At the LDA level, La4CoBi2 (space group Cmmm) (remark: doubtful: it includes the strain energy of another functional's geometry) shows a formation energy of -0.65 eV atom⁻¹.
At the r2SCAN level, C10H7Br2NO3S (space group P-1) (remark: doubtful: it includes the strain energy of another functional's geometry) shows a formation energy of -0.26 eV atom⁻¹.
According to HSE06, Hf3TiRh4Si4 (space group Pm) has a formation energy of -1.21 eV atom⁻¹.
At the PET-OMAD-S (machine-learned potential) level, KBiN2 (space group Fd-3m) shows a formation energy of 1.01 eV atom⁻¹.
According to TM, LuPo (space group P63/mmc) has a formation energy of -0.74 eV atom⁻¹.
At the r2SCAN+rVV10 level, Hf2MnFeIr2Al2 (space group P-4m2) (remark: doubtful) shows a formation energy of -0.69 eV atom⁻¹.
At the r2SCAN level, EuCoRh4P2 (space group Immm) shows a formation energy of -0.75 eV atom⁻¹.
According to LDA, InAlBAs3 (space group P3m1) (P3m1 site ordering, fraction of unlike pairs = 50%) (remark: doubtful: it includes the strain energy of another functional's geometry) has a formation energy of 0.00 eV atom⁻¹.
At the LDA level, FeCo2Ga (space group P4/mmm) shows a formation energy of -0.18 eV atom⁻¹. When FeCo2Ga (Fm-3m) is measured, the formation enthalpy is -103.2 kJ/mol (powder, 298 K, high-temperature direct synthesis calorimetry).
According to r2SCAN, BaAu2SiS3Se (space group P1) has a formation energy of -0.97 eV atom⁻¹.
According to PBEsol, Cs4AuI2Cl (space group P-1) has a formation energy of -1.38 eV atom⁻¹.
At the PBEsol level, BaCaRuBO6 (space group F-43m) (remark: not the ground state; doubtful) shows a formation energy of -1.75 eV atom⁻¹.
According to vdW-DF-cx, CdHg3Sn2Si2P8 (space group C2) (remark: doubtful: it includes the strain energy of another functional's geometry) has a formation energy of -0.08 eV atom⁻¹.
According to r2SCAN, CaTiSiGeO7 (space group P1) has a formation energy of -2.91 eV atom⁻¹.
At the r2SCAN level, Ga5Sb3N5As3 (space group Pm) shows a formation energy of 0.22 eV atom⁻¹.
According to HSE06, Hf2NbGa (space group Cmcm) has a formation energy of -0.27 eV atom⁻¹.